Q: What does LDA give for TaPdTe4 (Cm, No. 8) (under biaxial strain of +1% in the (100) plane, other dimensions fixed)?
A: The density of electronic states g(E) within roughly 0.2 eV on either side of the Fermi level is 0.570 states/eV per atom.

Q: What does PBEsol give for Ti3IrCo2 (P-3m1, No. 164) (uniaxial strain ε = +2% along [1-100])?
A: The cell length a is 4.292 Å, the c-axis length is 10.31 Å, the crystal density is 9.290 g/cm³, the average nearest-neighbor distance ⟨d_NN⟩ is 2.534 Å, the d_min(Ir–first shell) is 2.597 Å and the largest Ir–ligand distance in the first coordination shell is 3.053 Å.

Q: What does HSE06 give for TaW4Mo4 (I4/mmm, No. 139)?
A: The computed bandgap energy is 0.00 eV.

Task: estimate the HSE06+BSE result for CaIrO3-type magnesium metagermanate.
Answer: spectral reflectance at 589 nm 10.04 % and index of refraction at 589 nm 1.927
Measurements on MgGeO3 (phase not stated) find a refractive index of 1.755 (at 589 nm, middle principal value).

Task: estimate the HSE03 result for TlSe-type In0.5Ga0.5Se (starting from the P4/ncc structure).
Answer: computed bandgap energy 0.00 eV

Q: What does PBEsol give for TiAlO3 (Pnma, No. 62)?
A: The ΔE_f is -2.93 eV atom⁻¹.

Q: What does SCAN give for W2RuCo3 (R-3m, No. 166) (in the Nb2RuCo3 lattice)?
A: The density of electronic states g(E) within roughly 0.2 eV on either side of the Fermi level is 0.834 states/eV per atom, the spin polarization near the Fermi level is -16.33 % and the largest local magnetic moment (spin contribution) is 1.682 μB.

Q: What does r2SCAN give for Ni12In3Sn (P4/mmm)?
A: The cell volume per atom is 12.6 A^3/atom.

Task: estimate the PET-MAD-S 1.6 (machine-learned potential) result for δ′-dititanium nitride (I41/amd, No. 141) (uniaxial strain ε = -1.2% along [001]).
Answer: cell volume per atom 12.5 A^3/atom
Measurements on unstrained Ti2N (I41/amd) find a volume of 12.58 Å³/atom (diffraction).

Q: What does MACE-MPA-0 (machine-learned potential) give for Ta2MnPd9 (I4/mmm, No. 139) (+2.4% strain along [100], no Poisson relaxation) (remark: not the ground state)?
A: The strain energy is 8.579 meV/atom and the uniaxial stress (+ tensile, − compressive) is 7.037 GPa.

Task: estimate the MACE-MPA-0 (machine-learned potential) result for ZrCu2Sn (P63/mmc, No. 194).
Answer: ΔE_f -0.26 eV atom⁻¹

Task: estimate the MACE-MPA-0 (machine-learned potential) result for LaRuGe2 (P21/m, No. 11).
Answer: minimum optical phonon frequency ω_min at the Γ point (imaginary modes negative) 57.03 cm⁻¹